Task: estimate the DFT (PBEsol) result for gamma′-Ni3Al (space group Pm-3m) (+2.4% uniaxial strain along [001], other dimensions held).
Answer: net moment 0.17 μB/atom
Measurements on unstrained Ni3Al (L12, Pm-3m) find a saturation moment per atom of 0.0575 μB.

Q: What does GW (G0W0 from PBE) give for 2H-SiC (space group P63mc)?
A: The theoretical band gap is 3.13 eV.
Experiment gives it a band gap of 3.2 eV (2H).

Q: What does CHGNet 0.3.0 (machine-learned potential) give for LaCo₅ (space group Cccm)?
A: The volume is 14.5 Å³/atom.
In the lab, LaCo5 (P6/mmm) shows a volume of 14.96 Å³/atom (diffraction).

Task: estimate the r2SCAN meta-GGA result for w-InN.
Answer: volume 15.6 Å³/atom
As measured, it has a volume of 15.39 Å³/atom (diffraction).

Q: What does DFT (PBE) give for tetragonal W₅Si₃ (+1% uniaxial strain parallel to [001])?
A: The density of states within about 0.4 eV of the Fermi level is 0.567 states/eV per atom.

Task: estimate the r2SCAN+D3(BJ) result for Mo₄Se₃S₅ (space group Cm).
Answer: lattice constant a 25.83 Å, lattice constant b 3.218 Å, lattice constant c 5.565 Å, density 5.730 g/cm³, mean distance to the nearest neighbour 2.429 Å and β of the conventional cell 101.9 °

Q: What does PBE+U give for Sr₂SbCoO₅ (space group Ima2)?
A: The energy of formation is -2.31 eV/atom.

Task: estimate the DFT (PBE) result for Cu₂Cd (space group P6₃/mmc).
Answer: density of states within about 0.4 eV of the Fermi level 0.343 states/eV per atom

Q: What does SevenNet-0 (machine-learned potential) give for Ga6AlP2As5 (space group R3m) (-1% uniaxial strain along [0001])?
A: The energy relative to the unstrained cell is 0.651 meV/atom and the uniaxial stress, positive in tension is -0.904 GPa.

Q: What does MACE-MPA-0 (machine-learned potential) give for NaAgClBr (space group R3m) ((0001) plane strained biaxially by +3%, remaining dimensions unchanged)?
A: The energy relative to the unstrained cell is 7.228 meV/atom and the mean in-plane stress, positive in tension is 1.431 GPa.

Q: What does DFT (PBE) give for Ge₂ZrHfO₆ (space group Amm2)?
A: The theoretical band gap is 2.54 eV.

Q: What does DFT (PBE) give for Pb₃CdSe₄ (space group C2/m) (biaxial ε∥ = +3%, (100) plane)?
A: The theoretical band gap is 0.64 eV.

Q: What does revPBE give for a freestanding sheet of WMoS₄ (biaxial strain ε∥ = +1.5%)?
A: The theoretical smallest direct gap is 1.672 eV.

Task: estimate the DFT-LDA result for InGaSe₂ (space group P4/ncc) (remark: doubtful: it includes the strain energy of another functional's geometry).
Answer: energy relative to the P-6m2 structure 4.25 meV/atom

Task: estimate the DFT (PBEsol) result for YbGeP₂ (space group P3m1) (at a pressure of 2 GPa).
Answer: volume 22.0 Å³/atom

Q: What does DFT (PBEsol) give for LuTaO₄ (space group Cmmm)?
A: The elastic Debye temperature is 441.9 K.

Q: What does HSE06 hybrid DFT give for PbTiN2 (space group P4/nmm)?
A: The theoretical band gap is 0.91 eV.

Task: estimate the DFT-LDA result for ScB₅N₆ (space group P6̄2m).
Answer: theoretical smallest direct gap 2.243 eV

Q: What does DFT (PBE) give for MgAl₂O₄ (space group R3m) (biaxial ε∥ = -1%, (0001) plane)?
A: The static permittivity is 8.7.
Measurements on unstrained MgAl2O4 (spinel, Fd-3m) find a static permittivity of 8.25 (0.03 K, coplanar waveguide resonator frequencies).

Q: What does SevenNet-0 (machine-learned potential) give for CdCrSe2 (space group R3m) (+2% uniaxial strain along [11-20], other dimensions held)?
A: The energy relative to the unstrained cell is 1.745 meV/atom and the uniaxial stress, positive in tension is 1.022 GPa.

Q: What does r2SCAN meta-GGA give for Fe₄Pt (space group I4/mmm)?
A: The density of states within about 0.2 eV of the Fermi level is 0.666 states/eV per atom, the spin polarisation near the Fermi level is -61.30 % and the largest spin moment on one atom is 3.098 μB.

Task: estimate the DFT-LDA result for BiSbO₄ (space group P1̄) (at a pressure of 5 GPa).
Answer: volume 12.9 Å³/atom
Experimentally, BiSbO4 (C2/c) at ambient pressure has a volume of 12.86 Å³/atom (293 K, diffraction).

Q: What does DFT (PBEsol) give for RhF3 (space group R-3c)?
A: The hole mass (harmonic mean over directions) is 2.675 m_e.

Task: estimate the PET-MAD-S 1.6 (machine-learned potential) result for HfNb (space group Cm).
Answer: lowest optical phonon at the zone centre (negative if imaginary) 45.08 cm⁻¹